Computed values

Si$_{3}$CSe$_{8}$ in C2, no. 5
functional: r²SCAN+D3(BJ)
mean atomic volume: 28.3 Å3/atom

Pt$_{5}$CuSi in P4/mmm, no. 123, on the lattice of Pt5AgSi
functional: r²SCAN+SOC
N(E) within ~0.2 eV of E$_{F}$: 0.730 states/eV per atom

YbPo in Fm$\bar{3}$m, no. 225
functional: r2SCAN
cell length a: 6.463 Å
mass density: 9.399 g cm⁻³
mean distance to the closest neighbouring atom: 3.232 Å
expt.: a = 6.542 Å (diffraction)

C$_{6}$H$_{6}$N$_{4}$O$_{2}$ in P$\bar{1}$, no. 2
functional: r²SCAN+D3(BJ)
mean atomic volume: 9.0 Å3/atom
expt.: volume 9.31 Å³/atom (153 K, diffraction)

YMn2SnSi in I4mm, -1% uniaxial strain along [110]
functional: PBEsol
cell length a: 3.918 Å
c-axis length: 11.26 Å
mass density: 6.642 g cm⁻³
mean distance to the closest neighbouring atom: 2.516 Å
smallest first-neighbour distance of silicon: 2.332 Å
maximum distance from Si to its first-shell neighbors: 2.332 Å

Fe$_{3}$Co$_{3}$Ni$_{2}$ in Immm, no. 71
functional: PBEsol
formation enthalpy: 0.00 eV atom⁻¹

IrAg$_{7}$ in Fm$\bar{3}$m, no. 225, at 12 GPa
functional: r2SCAN
N(E) within ~0.2 eV of E$_{F}$: 0.363 states/eV per atom

GaAl$_{2}$B$_{2}$As$_{5}$ in R3m, no. 160
functional: PBEsol
formation enthalpy: -0.03 eV atom⁻¹

Ir2Ni in P-3m1, -1.5% biaxial strain in the (11-20) plane
functional: r2SCAN
cell length a: 2.658 Å
c-axis length: 6.239 Å
mass density: 19.04 g cm⁻³
mean distance to the closest neighbouring atom: 2.528 Å
smallest first-neighbour distance of iridium: 2.528 Å
maximum distance from Ir to its first-shell neighbors: 2.708 Å

CsLiCdSe$_{2}$ in C2, no. 5
functional: M05-2X
calculated band gap: 5.09 eV

rock-salt BaO in Fm-3m, +3% shear strain between [001] and [110]
functional: WC
calculated lowest direct bandgap: 1.919 eV
expt.: unstrained BaO (NaCl type, Fm-3m): smallest direct gap 3.98 eV (single crystal, 2 K, direct gap at X point)

NiCdF6 in R-3, +2% uniaxial strain along [0001]
functional: HSE06
cell length a: 5.059 Å
c-axis length: 14.10 Å
mass density: 4.545 g cm⁻³
mean distance to the closest neighbouring atom: 1.833 Å
smallest first-neighbour distance of fluorine: 1.773 Å
maximum distance from F to its first-shell neighbors: 1.773 Å

δ2-molybdenum mononitride, +5.4% shear strain between [11-20] and [1-100]
functional: optB88-vdW
N(E) within ~0.2 eV of E$_{F}$: 0.511 states/eV per atom
⟨v$_{F}$⟩: 6.422 10⁵ m/s
strain energy per atom: 16.62 meV atom⁻¹
shear stress: 9.782 GPa

AgMn$_{2}$GaSe$_{4}$ in I$\bar{4}$2m, no. 121, on the lattice of AgZn2GaSe4
functional: PBEsol
net magnetic moment μ: 1.24 μ_B/atom

CaAg$_{2}$S$_{2}$ in P$\bar{3}$m1, no. 164, at 10 GPa
functional: evGW@r²SCAN
calculated band gap: 2.27 eV

Ag$_{3}$VTe$_{4}$ in P$\bar{4}$3m, no. 215
functional: PET-OMAD-S (machine-learned potential)
lowest Γ-point phonon frequency excluding acoustic modes (imaginary reported as negative): 33.74 cm^-1

ScInAl$_{2}$N$_{4}$ in P3m1, no. 156, -3% uniaxial strain along [0001], other dimensions held
functional: GW (G0W0 from PBEsol)
calculated lowest direct bandgap: 3.045 eV

Ta$_{2}$Pd$_{3}$Pt$_{3}$ in Pmmm, no. 47
functional: AM05
remark: doubtful: it includes the strain energy of another functional's geometry
formation enthalpy: -0.63 eV atom⁻¹

Cd$_{2}$HfZrN$_{4}$ in P2/m, no. 10
functional: TASK
remark: doubtful
CBM effective mass: 0.82 m_e

silver metagermanate in Imm2, no. 44
functional: r2SCAN
formation enthalpy: -0.89 eV atom⁻¹

ZrTaAg$_{8}$ in C2/m, no. 12
functional: HSE06
formation enthalpy: 0.15 eV atom⁻¹

Sc3SiS2 in Immm, +1% biaxial strain in the (001) plane
functional: PBEsol
N(E) within ~0.2 eV of E$_{F}$: 0.311 states/eV per atom
strain energy per atom: 2.174 meV atom⁻¹
⟨σ$_{∥}$⟩ (tension positive): 1.913 GPa

21H-silicon carbide, -3% biaxial strain in the (0001) plane
functional: PBEsol
mean atomic volume: 9.8 Å3/atom
expt.: unstrained SiC (24-layer polytype, R3m): volume 10.37 Å³/atom (diffraction)

NbRu$_{3}$ in I4/mmm, no. 139
functional: HSE06
N(E) within ~0.2 eV of E$_{F}$: 0.713 states/eV per atom
⟨v$_{F}$⟩: 6.233 10⁵ m/s

LuBiC$_{3}$N$_{6}$ in R3, no. 146, -1% biaxial strain in the (0001) plane
functional: HSE06
remark: doubtful
orientationally averaged effective hole mass (harmonic average): 2.375 m_e

In$_{2}$Al$_{3}$PAs$_{4}$ in Imm2, no. 44
functional: r2SCAN
cell length a: 4.094 Å
b lattice parameter: 4.105 Å
c-axis length: 29.06 Å
mass density: 4.362 g cm⁻³
mean distance to the closest neighbouring atom: 2.477 Å

TiRu3 in I4/mmm
functional: HSE06
G$_{VRH}$: 115.7 GPa
Young's modulus (Voigt–Reuss–Hill average): 305.4 GPa
C$_{11}$: 365.8 GPa
C$_{12}$: 275.6 GPa
C$_{13}$: 211.5 GPa
C$_{33}$: 418.2 GPa

MgH12TeO9 in R3
functional: PBEsol
C$_{33}$: 55.54 GPa
C$_{44}$: 12.48 GPa
Poisson's ratio (Hill): 0.297
longitudinal sound velocity v$_{l}$ (polycrystalline): 4.980 km s⁻¹
transverse acoustic velocity v$_{T}$ in polycrystalline form: 2.677 km s⁻¹
elastic-constant Debye temperature T$_{D}$: 435.3 K

Fe$_{4}$Pt$_{4}$Ni in I4/mmm, no. 139, at 4 GPa
functional: HSE06
N(E) within ~0.2 eV of E$_{F}$: 0.422 states/eV per atom
spin polarization near the Fermi level: -46.86 %
maximum site-projected spin moment: 3.451 μ_B

AlCoAg$_{14}$ in Cmmm, no. 65
functional: EAM (force field)
remark: without LO-TO splitting
maximum zone-center phonon frequency (no LO-TO splitting): 240 cm^-1

HgZnSe2 in Cm, -0.75% uniaxial strain along [11-20]
functional: r2SCAN
strain energy per atom: 0.398 meV atom⁻¹
σ (uniaxial, tension positive): -0.382 GPa

MoSi4C5 in R3m
functional: MACE-MPA-0 (machine-learned potential)
G$_{VRH}$: 124.7 GPa
Young's modulus (Voigt–Reuss–Hill average): 309.2 GPa
C$_{11}$: 380.8 GPa
C$_{12}$: 104.3 GPa
C$_{13}$: 98.22 GPa
C$_{33}$: 422.3 GPa